[r2SCAN+rVV10] cubic GaN: volume = 11.3 Å³/atom; vs experimental value: GaN (P63mc): volume = 11.52 Å³/atom (diffraction)